Computed values

Task: estimate the PBEsol result for cobalt monoboride [Pnma] (-1.2% uniaxial strain along [100]).
Answer: longest B–neighbour distance in the first coordination sphere 2.120 Å and average lateral strain 0.377 %

Q: What does HSE06@PBE give for HfSiC2 [P3m1] (-1.5% biaxial strain in the (0001) plane)?
A: The calculated bandgap energy is 1.5 eV.

Task: estimate the LAK result for Ba2WTeO8 [I-4].
Answer: average electron effective mass 0.89 m_e

Experiment gives unstrained TiO2 (P42/mnm) a volume of 10.40 Å³/atom (diffraction).
Task: estimate the PBE+U result for TiO2 [Fd-3m] (-1.2% biaxial strain in the (001) plane).
Answer: volume 26 A^3/atom

Q: What does r²SCAN+rVV10+SOC give for InSbSTe2 [R3m]?
A: The volume is 29 A^3/atom.

Task: estimate the vdW-DF2 result for SbB7N8 [Amm2].
Answer: volume 11 A^3/atom

Q: What does PBE give for NiCo2Ag [P4/mmm]?
A: The intraband plasma energy for polarisation parallel to the c axis is 6.436 eV, the direction-averaged ρλ is 6.611 10⁻¹⁶ Ω m², the resistivity–mean free path product in the basal plane is 7.353 10⁻¹⁶ Ω m² and the out-of-plane (c-axis) ρλ product is 5.500 10⁻¹⁶ Ω m².

Q: What does WC give for CaCu5-type YCu5 [P6/mmm] (on the lattice of CaCu5)?
A: The density of states within about 0.2 eV of the Fermi energy is 0.570 states/eV per atom.

Task: estimate the PBE+D2 result for magnesium zinc selenide (MgZn5Se6) [Pmm2].
Answer: calculated minimum direct band gap 1.502 eV

Task: estimate the PBE+U result for sodium chromium oxide (NaCr8O13) [R-3].
Answer: heat of formation -2.2 eV/atom

Q: What does LDA give for Ba2CaOsO6 [Fm-3m] (at 3 GPa)?
A: The magnetization M is 0.0 μB per atom.

Q: What does PBEsol give for ordered Mg0.5Zn0.5GeO3 [R3] (on the lattice of MgZnSn2O6)?
A: The bulk elastic modulus is 26 GPa.

Task: estimate the PBEsol result for tantalum tungsten carbide (Ta3WC4) [R-3m] (+1% uniaxial strain along [0001]).
Answer: density of states within about 0.2 eV of the Fermi energy 0.341 states/eV per atom, strain energy 1.512 meV/atom and uniaxial stress (tension positive) 4.487 GPa

Task: estimate the PBE result for lanthanum cobalt carbide (La2Co17C3) [R-3m].
Answer: cell length a 8.715 Å and cell parameter along the c axis 12.17 Å

Q: What does RPBE give for tin zirconium germanide (SnZrGe2) [P-4m2] (remark: doubtful)?
A: The density of states within about 0.2 eV of the Fermi energy is 0.184 states/eV per atom.

Q: What does PBEsol give for ordered Cd0.5Zn0.5S [P-4m2] (+0.75% biaxial strain in the (001) plane)?
A: The strain energy is 0.438 meV/atom and the half-trace of the in-plane stress tensor (compression negative) is 0.523 GPa.

Q: What does PBE give for lanthanum arsenide [P63/mmc] (started as wurtzite)?
A: The mass density is 4.909 g cm⁻³, the mean nearest-neighbour (NN) spacing is 3.010 Å, the cell length a is 5.213 Å, the cell parameter along the c axis is 6.146 Å and the shortest La–X distance (X any atom) is 3.010 Å.

Q: What does PET-OMat-S (machine-learned potential) give for CoPd2Pt intermetallic [P2/m]?
A: The volume is 14 A^3/atom.

Q: What does PET-OMAD-S (machine-learned potential) give for SnSi2Ge3 [P3m1]?
A: The volume is 24 A^3/atom.

Q: What does r²SCAN give for barium niobium vanadium oxide (Ba3Nb2VO9) [P-3m1]?
A: The magnetization M is 0.2 μB per atom.

Task: estimate the GFN1-xTB (tight binding) result for gallium aluminum arsenide (Ga2AlAs3) [P3m1] (+2.4% biaxial strain in the (0001) plane) (remark: without LO-TO splitting).
Answer: highest Γ-point phonon frequency 321 cm⁻¹

Q: What does SevenNet-0+D3(BJ) (machine-learned potential) give for MoSeTe [P-6m2]?
A: The minimum optical phonon frequency ω_min at the Γ point (imaginary modes negative) is 16.93 cm⁻¹.

When Al2SiO5 (P-1) is measured, the formation enthalpy is -2594.2 kJ/mol (kyanite, 298 K, assessed for consistency with phase equilibria).
Q: What does MACE-MPA-0 (machine-learned potential) give for kyanite (Al2SiO5)?
A: The heat of formation is -3.1 eV/atom.

Task: estimate the MACE-MPA-0 (machine-learned potential) result for Fe5Pt3 intermetallic [Im-3m].
Answer: heat of formation -0.1 eV/atom

When SiC (4-layer polytype, P63mc) at ambient pressure is measured, the electronic permittivity is 6.56 (in the basal plane, long-wavelength limit of Cauchy fit to measured indices).
Task: estimate the PBEsol result for 4H-SiC [P63mc] (at 6 GPa).
Answer: minimum optical phonon frequency ω_min at the Γ point (imaginary modes negative) 188.2 cm⁻¹ and relative permittivity εr (electronic contribution, averaged over directions) 7.118

Q: What does PBE+D3(BJ) give for VSnS3Se [P3m1] (-2.4% uniaxial strain along [1-100])?
A: The average lateral strain is 0.749 %.

Task: estimate the PBEsol result for chromium vanadium oxide (CrVO3) [R3c].
Answer: cell length a 4.818 Å, cell parameter along the c axis 13.94 Å, mass density 5.367 g cm⁻³ and mean nearest-neighbour (NN) spacing 1.937 Å

Task: estimate the PBE result for Zn3InScO6 [R3m].
Answer: heat of formation -1.9 eV/atom

Q: What does r²SCAN give for vanadium bismuth aluminum oxide (VBiAl2O6) [R3] (remark: doubtful: it includes the strain energy of another functional's geometry)?
A: The heat of formation is -2.5 eV/atom.

Q: What does PBEsol give for tantalum niobium oxide (TaNbO5) [Pmc21] (-2.25% biaxial strain in the (001) plane, other dimensions held)?
A: The average electron effective mass is 0.71 m_e.

In experiments on HFeO2 (α (goethite), Pnma), the ordered moment is 4 μB (for Fe).
Q: What does PBE give for HFeO2 [Pnma]?
A: The density of states within about 0.4 eV of the Fermi energy is 0.527 states/eV per atom, the spin polarization near EF is -90.66 % and the max. atomic spin moment ms is 0.840 μB.

Q: What does RPBE give for strontium aluminum hafnium oxide (SrAl2HfO6) [Imm2]?
A: The calculated bandgap energy is 4.1 eV.